Calculated properties

Task: estimate the r2SCAN+U result for the zinc nickel cobalt oxide ZnNiCo₃O₈ (space group Cm).
Answer: volume 10.0 Å³/atom

Task: estimate the HSE06 hybrid DFT result for lanthanum copper oxyselenide (space group P4/nmm).
Answer: volume 18.2 Å³/atom
When it is measured, the volume is 18.19 Å³/atom (diffraction).

Q: What does r2SCAN+U give for CuNiF6 (space group P-1)?
A: The volume is 10.8 Å³/atom.

Task: estimate the r2SCAN+rVV10 result for BaMgGa₃ intermetallic (space group I-4m2).
Answer: volume 23.4 Å³/atom

Q: What does DFT (PBE) give for Bi₂Si₂O₇ (space group P-1)?
A: The volume is 14.2 Å³/atom.

Q: What does r2SCAN meta-GGA give for Cs2Cu2ZrS4 (space group P42/mcm)?
A: The volume is 26.1 Å³/atom.

Q: What does DFT (PBE) give for NiRh intermetallic (space group I4₁/amd)?
A: The volume is 12.8 Å³/atom.

Q: What does r2SCAN+U give for the potassium manganese palladium chloride K₂MnPdCl₆ (space group P2₁/c)?
A: The volume is 24.6 Å³/atom.

Q: What does r2SCAN meta-GGA give for barium selenate (space group Cmcm)?
A: The volume is 18.4 Å³/atom.
Measurements on BaSeO4 (Pnma) find a volume of 15.63 Å³/atom (293 K, diffraction).

Q: What does r2SCAN+rVV10 give for Mg₄BaGeAs₂ (space group P6₃/mmc)?
A: The volume is 24.7 Å³/atom.

Q: What does r2SCAN meta-GGA give for SrNiPt4Sb3 (space group Cmcm)?
A: The volume is 20.8 Å³/atom.

Q: What does r2SCANh give for copper silver sulfide (space group Cmcm)?
A: The volume is 18.5 Å³/atom.
As measured, it has a volume of 18.00 Å³/atom (diffraction).

Task: estimate the DFT (PBE) result for the uranium palladium germanide UPd₂Ge₂ (space group I4/mmm).
Answer: volume 18.4 Å³/atom

Task: estimate the r2SCAN meta-GGA result for the molybdenum iron boride MoFe₂B₄ (space group Immm).
Answer: volume 8.4 Å³/atom
In the lab, MoFe2B4 (Immm) shows a volume of 8.47 Å³/atom (diffraction).

Q: What does r2SCAN meta-GGA give for Mn₂Ir₄ZnGa intermetallic (space group R-3m)?
A: The volume is 13.7 Å³/atom.

Task: estimate the r2SCAN+U result for FeNiBr₂Cl₂ (space group Imma).
Answer: volume 23.5 Å³/atom

Task: estimate the r2SCAN+rVV10 result for BN (space group P63mc).
Answer: volume 5.9 Å³/atom
When BN (F-43m) is measured, the volume is 5.91 Å³/atom (diffraction).

Task: estimate the r2SCAN meta-GGA result for Nd2Zr2O7 (space group Fd-3m).
Answer: volume 14.0 Å³/atom
Experimentally, Nd2Zr2O7 (Fd-3m) has a volume of 13.86 Å³/atom (diffraction).

Q: What does r2SCAN meta-GGA give for the lithium magnesium aluminum fluoride LiMgAlF₆ (space group R3)?
A: The volume is 10.4 Å³/atom.

Task: estimate the r2SCAN meta-GGA result for the samarium gold oxide Sm₃AuO₆ (space group P-1).
Answer: volume 14.5 Å³/atom
In the lab, it shows a volume of 14.46 Å³/atom (diffraction).

Q: What does HSE06 hybrid DFT give for Hf₅Ge₃O₁₆ (space group P3₁)?
A: The volume is 10.5 Å³/atom.

Q: What does r2SCAN meta-GGA give for the rubidium lutetium selenide RbLuSe₂ (space group P6₃/mmc)?
A: The volume is 29.7 Å³/atom.
Experimentally, RbLuSe2 (R-3m) has a volume of 29.06 Å³/atom (153 K, diffraction).

Q: What does r2SCAN meta-GGA give for tetragonal IrTi?
A: The volume is 14.9 Å³/atom.
Measurements on it find a volume of 14.74 Å³/atom (diffraction).

Q: What does DFT (PBE) give for the rubidium beryllium chloride Rb₂BeCl₄ (space group P2₁/m)?
A: The volume is 31.5 Å³/atom.